First-principles data

Task: estimate the RPA@r2SCAN result for Sr2MgH6 (P-3m1) (remark: doubtful: it includes the strain energy of another functional's geometry).
Answer: E_form -0.53 eV atom⁻¹

Q: What does HSE06 give for ordered Hf0.8Zr0.2S2 (P-3m1)?
A: The calculated direct band gap is 2.437 eV.

Task: estimate the PBEsol result for PbPtO4 (P2/m) (on the lattice of SnPtO4).
Answer: Debye temperature from elastic constants 328.5 K

Q: What does r2SCAN give for Zr3HfAl2C2 (P-3m1) (remark: doubtful: it includes the strain energy of another functional's geometry)?
A: The E_form is -0.78 eV atom⁻¹.

Q: What does PBEsol+D3(BJ) give for SrP6 (Fddd)?
A: The lowest ω_opt(Γ) (< 0 if imaginary) is -52.73 cm⁻¹.

Q: What does LDA give for BaZrN2 (R-3m) (-0.8% biaxial strain in the (10-10) plane) (remark: doubtful: the average over energy may be far from the value at the Fermi level itself, and can even change the other way)?
A: The near-Fermi-level density of states (DOS, window half-width ≈ 0.2 eV) is 0.175 states/eV per atom.

When NbCo2Al (Fm-3m) at ambient pressure is measured, the ordered moment is 0.67 μB (for Co).
Task: estimate the PBEsol+SOC result for Heusler NbCo2Al (Fm-3m) (at 4 GPa).
Answer: near-Fermi-level density of states (DOS, window half-width ≈ 0.2 eV) 0.412 states/eV per atom, largest on-site spin moment 0.978 μB and maximum absolute site-resolved orbital moment m_orb 0.034 μB

Q: What does HSE06 give for NpB2 (P6/mmm)?
A: The near-Fermi-level density of states (DOS, window half-width ≈ 0.4 eV) is 0.309 states/eV per atom and the largest on-site spin moment is 2.998 μB.

Q: What does PET-OMat-S (machine-learned potential) give for B2 AgSc (Pm-3m) (remark: without LO-TO splitting)?
A: The top zone-centre optical mode is 159 cm⁻¹.

Q: What does r2SCAN+rVV10 give for Zr2SnB (R-3m)?
A: The E_form is -0.66 eV atom⁻¹.

Task: estimate the r2SCAN result for perovskite KNiF3 (+1.5% biaxial strain in the (001) plane, other dimensions held) (remark: doubtful).
Answer: directionally averaged hole effective mass (harmonic mean) 8.772 m_0

Experimentally, CaAuBi (F-43m) at ambient pressure has a volume of 26.80 Å³/atom (diffraction).
Task: estimate the WC result for CaAuBi (P63/mmc) (at 2 GPa).
Answer: volume per atom 25.4 Å³/atom

Task: estimate the PBEsol result for CaCuSb (P63/mmc).
Answer: E_form -0.68 eV atom⁻¹

Experiment gives Ni0.75Pd0.25 (alloy, Fm-3m) a saturation moment per atom of 0.59 μB.
Task: estimate the LDA result for Ni3Pd (Imm2).
Answer: magnetic moment 0.55 μ_B/atom

When Cs2SiF6 (Fm-3m) is measured, the formation enthalpy is -2801 kJ/mol (298 K).
Q: What does LAK give for Cs2SiF6 (Fm-3m) (remark: doubtful: it includes the strain energy of another functional's geometry)?
A: The E_form is -3.45 eV atom⁻¹.

Task: estimate the r2SCAN result for NaIF (I4/mmm).
Answer: volume per atom 24.0 Å³/atom

Task: estimate the LDA result for Hf4Ru5In (P4/mmm).
Answer: calculated energy gap 0.00 eV

Q: What does r2SCAN+rVV10 give for Nb4Ru4CN3 (P-1)?
A: The near-Fermi-level density of states (DOS, window half-width ≈ 0.4 eV) is 0.572 states/eV per atom and the ΔE relative to the I4mm configuration is -7.246 meV atom⁻¹.

Task: estimate the LMBJ result for Ag2CdGeSSe3 (Cm).
Answer: effective mass of electrons 0.19 m_0

Task: estimate the PBEsol result for Pd9NiSn2 (P4/mmm).
Answer: calculated energy gap 0.00 eV

Q: What does RS-DDH give for KCN (R3m) (at 10 GPa)?
A: The calculated direct band gap is 9.070 eV.

Task: estimate the HSE06+D3 result for C20H14S2 (P21/c).
Answer: shortest center-to-vertex distance in the C coordination polyhedron 1.081 angstrom and longest C bond length in the first coordination shell 1.485 angstrom

Q: What does SCAN+rVV10 give for ordered Cd0.4Mg0.6Te (I-4m2)?
A: The directionally averaged hole effective mass (harmonic mean) is 0.348 m_0.

Q: What does MACE-MPA-0 (machine-learned potential) give for Mn2Pd4InP (R-3m)?
A: The E_form is -0.31 eV atom⁻¹.

Q: What does AM05 give for Ru2Co3Si10 (R-3m)?
A: The E_form is -0.48 eV atom⁻¹.

Task: estimate the PET-OMat-S (machine-learned potential) result for Mo2WGe2 (P4/mbm) (on the lattice of Ti2WGe2).
Answer: bulk modulus B_0 179 GPa

Task: estimate the PBEsol result for AgInSeTe (R3m).
Answer: E_form -0.22 eV atom⁻¹

Task: estimate the rVV10 result for C32H16B2Co2O8 (P-1) (+3.6% uniaxial strain along [100], other dimensions held).
Answer: elastic strain energy 0.624 meV atom⁻¹ and uniaxial stress (+ tensile, − compressive) 0.484 GPa

Q: What does PBEsol give for BaRhSi (P213)?
A: The near-Fermi-level density of states (DOS, window half-width ≈ 0.4 eV) is 0.720 states/eV per atom.

Task: estimate the Stillinger-Weber (force field) result for CdHg3Zn3Te7 (R3m) (remark: without LO-TO splitting).
Answer: top zone-centre optical mode 268 cm⁻¹

Q: What does r2SCAN+SOC give for AgBiTe (C2/c)?
A: The directionally averaged hole effective mass (harmonic mean) is 0.617 m_0.

Q: What does MACE-MPA-0 (machine-learned potential) give for Pd6Au5Ag (P2/m) (remark: without LO-TO splitting)?
A: The top zone-centre optical mode is 168 cm⁻¹.